rhombohedral Cd2SnPb2Te5 (#160) by DFT-LDA -> volume 29.5 Å^3/atom
La2YAl3O9 (Cmmm), at 12 GPa by DFT (PBEsol) -> computed VBM–CBM gap 3.26 eV
orthorhombic tridymite (SiO2) (C2221), +1.2% biaxial strain in the (001) plane by DFT (PBE) -> lowest zone-center optical phonon frequency (negative if imaginary) 44.73 1/cm, ε∞ (isotropic average) 2.164, long-wavelength index of refraction (isotropic average) 1.471; vs experimental value: unstrained SiO2 (amorphous): electronic permittivity 2.15 (high-frequency dielectric constant); unstrained SiO2 (amorphous, fused silica): refractive index 1.55 (at 200 nm)
delafossite-type copper tantalum nitride, -0.8% (10-10) biaxial strain by RPBE+U (remark: doubtful) -> electron effective mass m* 0.42 m_e
C15 HfZn2 (Fd-3m) by DFT (PBEsol) -> volume 15.8 Å^3/atom; vs experimental value: volume 16.34 Å³/atom (diffraction)
kesterite copper zinc tin selenide (#82), +2% [110] uniaxial strain by PET-OMAD-S (machine-learned potential) -> volume 22.8 Å^3/atom; vs experimental value: unstrained Cu2ZnSnSe4 (I-42m): volume 22.93 Å³/atom (diffraction)
monoclinic ordered Hf0.5Ti0.5VO4 (#3) by PW91 -> computed VBM–CBM gap 0.00 eV
Li2NF (P-6m2), at 5 GPa by WC -> computed VBM–CBM gap 0.00 eV
rhombohedral GaPbAg4La2 (#166), applied [1-100]–[0001] shear of +5.4% by DFT-LDA -> DOS within ~0.2 eV of EF 0.306 states/eV per atom, E_strained − E_unstrained 1.597 meV per atom, shear component of the stress tensor 0.683 GPa
monoclinic Fe3LaB4O12 (#5) by r2SCAN meta-GGA -> net spin moment 0.25 Bohr magnetons per atom
hcp elemental cadmium, -3% (0001) biaxial strain by PET-OMAD-S (machine-learned potential) (remark: without LO-TO splitting) -> maximum zone-center phonon frequency (no LO-TO splitting) 108 1/cm
cubic NiScSb (#216), constrained to the LuNiSb lattice by DFT (PBE) -> computed VBM–CBM gap 0.27 eV; vs experimental value: unstrained NiScSb (F-43m): band gap 0.38 eV (Arrhenius fit of resistivity)